Formula	Space group	System	Functional	Remark	Volume [Å³/atom]	measured
ZnCd7SeTe7	Pmm2	-	SevenNet-0 (machine-learned potential)	-	35	-
Mg2InSbO6	R3	+1% uniaxial strain along [0001]	HSE06	-	11	-
Cu3AsSe4	Pmm2	-	PET-MAD-S 1.6 (machine-learned potential)	-	22	-
YLuN2	P-3m1	-	PET-MAD-S 1.6 (machine-learned potential)	-	14	-
WMo3	Fm-3m	at 5 GPa	vdW-DF2	-	17	-
Re2SSe3	P3m1	-	r²SCAN+D3(BJ)	-	20	-
tetragonal AgInS2	-	-	PBEsol	-	24	volume 24.16 Å³/atom (diffraction)
Fe2Pt2PdMn2Ni	C2/m	-	PET-OMat-S (machine-learned potential)	-	14	-
WMo2Ge2Si4	C2/m	-	PET-MAD-S 1.6 (machine-learned potential)	-	14	-
TaCo2	Fd-3m	+1.5% biaxial strain in the (001) plane	PET-OMat-S (machine-learned potential)	-	13	unstrained TaCo2 (Fd-3m): volume 12.59 Å³/atom (diffraction)
Cs2PbHgCl6	Fm-3m	-	PET-MAD-S 1.6+D3(BJ) (machine-learned potential)	-	33	-
ordered InAs0.5P0.5	P4/nmm	-	PET-OMAD-S (machine-learned potential)	-	21	-
orthorhombic CsPbBr3	-	-	r2SCAN	-	38	volume 39.83 Å³/atom (diffraction)
WTiMo2O8	Cm	-	PET-OMat-S (machine-learned potential)	-	14	-
Ga4SbBi3	P-43m	-	PET-MAD-S 1.6 (machine-learned potential)	-	31	-
CaTiBr5	C2/c	-	N12	-	31	-
CrRu3	Pmm2	-	r2SCAN	-	13	-
Ba3ZrTi2O9	Pmm2	-	rigid-ion Morse (force field)	doubtful	14	-
ZnPb2S2Se	C2	-	PET-OMAD-S (machine-learned potential)	-	24	-
AuHg2InS4	Cm	-	r2SCAN	-	25	-
Mg2Pt2ZnIn	P-4m2	at 2 GPa	HSE06	-	20	-
alpha-KrF2	I4/mmm	at 2 GPa	r²SCAN+D3(BJ)	-	16	-
Pb3Sn2Se5	I4/mmm	+0.5% biaxial strain in the (001) plane	MACE-MPA-0 (machine-learned potential)	-	29	-
BiO2	C2/c	-3% (100) biaxial strain	HSE06	-	14	unstrained BiO2 (C2/c): volume 13.98 Å³/atom (diffraction)